Cs4Co3F10 (Cmce): calculated and measured properties

Volume
- calculated, HSE06 hybrid DFT: 18.91 Å³/atom
- expt.: 18.42 Å³/atom (293 K, diffraction)